DFT results

When trigonal In2Ga6Se7S (P3m1) is calculated with CAM-B3LYP, the calculated band gap is 3.97 eV. When NiAs2 (C2/c) is calculated with M06, the calculated band gap is 1.76 eV. Experimentally, NiAs2 (β, rammelsbergite, marcasite type, Pnnm) has a band gap of 0.05 eV (ceramic, thermal gap, approximate, from data at 400-500 K, resistivity vs temperature). When tetragonal CuRh3 (I4/mmm) is calculated with DFT-LDA, the calculated band gap is 0.00 eV. When cubic Nb2MnRu (Fm-3m) is calculated with HSE06 hybrid DFT, the calculated band gap is 0.00 eV. We ran HSE06 hybrid DFT on Zn2SnGeSb4 (I-4) and found that its calculated band gap is 0.46 eV. We ran HSE06 hybrid DFT on A15 Ta3Si (Pm-3n) and found that its calculated band gap is 0.00 eV. Measurements on it find a band gap of 0 eV (A15, a metal, no gap). We ran HISS+SOC on monoclinic Tl3TeCl (C2/m) and found that its calculated band gap is 0.75 eV. When orthorhombic InAl3PAs3 (Pmm2) (at 4 gigapascals) is calculated with r2SCAN meta-GGA, the calculated band gap is 1.52 eV. When Sn3Si5 (R3m) (at 4 GPa) is calculated with rev-vdW-DF2, the calculated band gap is 0.00 eV. We ran HSE06 hybrid DFT on Ag3PS4 (Pmn21) (-0.5% biaxial strain in the (100) plane) and found that its calculated band gap is 2.34 eV. In the lab, unstrained Ag3PS4 (Pmn21) shows a band gap of 2.43 eV (powder, diffuse reflectance). We ran HSE06 hybrid DFT on monoclinic CuAg2Al3O6 (C2/m) and found that its calculated band gap is 3.03 eV. We ran HISS on trigonal Ba2Pt3 (P-3m1) and found that its calculated band gap is 0.00 eV.